Crystal & Space group & System & Functional & Remark & Result & experiment \\
\hline
MgHfTiAg & P4mm & - & optB88-vdW & doubtful: it includes the strain energy of another functional's geometry & formation energy -0.1 eV/atom & - \\
Pd$_{2}$PtCd$_{2}$S$_{8}$ & C2/m & - & vdW-DF & - & calculated smallest direct gap 0.546 eV & - \\
TiCo$_{3}$Pd$_{5}$ & Imm2 & - & EAM (force field) & without LO-TO splitting & highest zone-center phonon frequency 274 cm-1 & - \\
Ba2GaTaO6 & Fm-3m & - & vdW-DF-C09 & - & volume 13 Å³/atom & - \\
C$_{2}$H$_{7}$N$_{3}$O$_{2}$ & P-1 & at 4 GPa & HSE06+D3(BJ) & - & lowest optical phonon at the zone centre (negative if imaginary) 88.83 cm⁻¹ & - \\
Sn$_{2}$ZrS$_{4}$Te$_{2}$ & P-3m1 & -2.25% uniaxial strain along [11-20] & HSE06 & - & calculated band gap 0.0 eV & - \\
Zr$_{2}$Fe$_{8}$SiGe$_{3}$ & Amm2 & no spin & LDA & - & density of states within about 0.4 eV of the Fermi level 1.230 states/eV per atom & - \\
MgAs$_{4}$S$_{8}$ & P-1 & - & LDA & - & density of states within about 0.4 eV of the Fermi level 0.303 states/eV per atom & - \\
MgHfZn & P4/nmm & - & LDA & - & density of states within about 0.2 eV of the Fermi level 0.561 states/eV per atom & - \\
Hg4Zn2S3Te3 & P3m1 & at 1.5 GPa & r²SCAN & - & volume 28 Å³/atom & - \\
chalcopyrite CuGaTe2 & I-42d & - & PBEsol & - & hole mass (harmonic mean over directions) 0.115 m_e & CuGaTe2 (I-42d): hole mass 0.65 m_e (powder, doped, 300 K, density-of-states mass from measured Seebeck and Hall data) \\
CaMgS2 & Pmmn & - & PBEsol & - & bulk modulus 59 GPa & - \\
NpB$_{2}$Si & R-3m & - & r²SCAN & - & calculated band gap 0.0 eV & - \\
RuFeCu$_{4}$ & Pmmm & - & SevenNet-0 (machine-learned potential) & - & shear modulus (Hill average) 23.73 GPa; Young's modulus (Hill average) 67.46 GPa; Poisson's ratio (Hill average) 0.421; longitudinal speed of sound in a polycrystal 4.356 km/s; transverse speed of sound in a polycrystal 1.606 km/s; elastic Debye temperature 234.7 K & - \\
C$_{5}$H$_{5}$Cl$_{3}$Ti & P2$_{1}$/m & at 0.5 GPa & r2SCAN+D3(BJ) & - & longest distance from Ti to its first shell of neighbours 2.346 Å; change in volume -4.067 % & - \\
CsCrTe2 & R3m & - & DD-r2SCANH & - & calculated band gap 1.1 eV & - \\
TaNbCo$_{2}$Si$_{4}$ & P-4m2 & - & SevenNet-0 (machine-learned potential) & - & volume 14 Å³/atom & - \\
Ga$_{4}$BPAs$_{4}$ & Imm2 & -1% biaxial strain in the (100) plane & PBEsol & - & volume 20 Å³/atom & - \\
La$_{3}$LuCo$_{4}$Sn$_{2}$ & Amm2 & - & r²SCAN & doubtful: it relaxed to a cell whose proportions differ from the given one's by over 8% & calculated band gap 0.0 eV & - \\
Mn$_{3}$Sn & Pm-3m & - & PET-OMat-S (machine-learned potential) & not the ground state & bulk modulus 208 GPa & Mn3Sn (hexagonal kagome, antiferromagnetic, P63/mmc): bulk modulus 64.5 GPa (single crystal, 300 K, resonant ultrasound spectroscopy) \\
C$_{4}$H$_{2}$N$_{4}$S$_{4}$ & C2/c & - & HSE06+D3 & - & shortest distance from H to its first shell of neighbours 1.083 Å; longest distance from H to its first shell of neighbours 1.083 Å & - \\
Ru$_{2}$CoCu$_{5}$ & P3m1 & - & PET-OMat-S (machine-learned potential) & - & bulk modulus 170 GPa & - \\
YAuOS & Cmme & -1% biaxial strain in the (001) plane & evGW@r2SCAN & - & calculated smallest direct gap 0.890 eV & - \\
Cs2NaInF6 & Fm-3m & - & evGW0@r2SCAN & - & calculated smallest direct gap 9.855 eV & - \\
A15 V$_{3}$Sb & - & - & r²SCAN & - & density 7.706 g/cm³; mean distance to the nearest neighbour 2.527 Å; lattice constant a 4.910 Å; mean distance from the V site to its 14 nearest neighbours 2.853 Å & a = 4.941 Å (A15) \\
L21 TiCo$_{2}$Al & - & +2% uniaxial strain along [001] & PBEsol & - & density of states within about 0.2 eV of the Fermi level 0.575 states/eV per atom; mean Fermi velocity 2.667 10⁵ m/s; spin polarisation near the Fermi level 44.35 %; largest spin moment on one atom 0.554 μB; energy relative to the unstrained cell 2.652 meV/atom; uniaxial stress, positive in tension 3.615 GPa & unstrained TiCo2Al (Fm-3m): ordered moment 0.35 μB (for Co) \\
Sb3Se4 & R-3m & - & HSE06+D3(BJ) & doubtful: it includes the strain energy of another functional's geometry & formation energy -0.2 eV/atom & - \\
Cs2RbTl3I6 & C2/m & -1.2% biaxial strain in the (001) plane & PBEsol & - & volume 46 Å³/atom & - \\
Na$_{2}$PtO$_{3}$ & C2/m & - & LDA+U & - & volume 11 Å³/atom & Na2PtO3 (C2/c): volume 11.23 Å³/atom (diffraction) \\
C$_{6}$H$_{8}$O$_{4}$ & P1 & at 3 GPa & LDA & doubtful: the cell's symmetry or starting geometry may have kept it from a lower structure & hole mass (harmonic mean over directions) 3.880 m_e & - \\
W$_{3}$Mo$_{4}$ & Fmm2 & - & PBEsol & - & formation energy 0.0 eV/atom & - \\
Bi2Te3 & P-3m1 & +1% biaxial strain in the (0001) plane & r2SCAN+D3(BJ) & - & mean electron effective mass 0.13 m_e & unstrained Bi2Te3 (tetradymite, R-3m): electron mass 0.58 m_e (density-of-states) \\